URh2Si2 (I4/mmm): calculated and measured properties

### Lattice constant a
| source | value | notes |
|---|---|---|
| lab | 4.008 Å | diffraction |
| lab | 4.009 Å | ThCr2Si2 type |
| lab | 4.01 Å | diffraction |
| lab | 4.012 Å | ThCr2Si2 type |
| DFT-PBEsol | 3.962 Å | calculated |

### Lattice constant c
| source | value | notes |
|---|---|---|
| lab | 10.025 Å | - |
| lab | 10.022 Å | diffraction |
| lab | 10 Å | diffraction |
| DFT-PBEsol | 10.01 Å | calculated |

### Volume
| source | value | notes |
|---|---|---|
| lab | 15.94 Å³/atom | diffraction |
| lab | 16.10 Å³/atom | diffraction |
| lab | 16.08 Å³/atom | diffraction |
| lab | 16.10 Å³/atom | diffraction |
| SevenNet-l3i5 (machine-learned potential) | 16.34 Å³/atom | calculated |
| DFT-PBEsol | 15.7 Å³/atom | calculated |
| DFT-PBE | 16.3 Å³/atom | calculated |
| DFT-HSE06 | 16.21 Å³/atom | calculated |
| DFT-r2SCAN | 16.43 Å³/atom | calculated |
| PET-OMat-S (machine-learned potential) | 16.31 Å³/atom | calculated |
| SevenNet-0 (machine-learned potential) | 16.27 Å³/atom | calculated |
| rVV10 | 16.69 Å³/atom | calculated |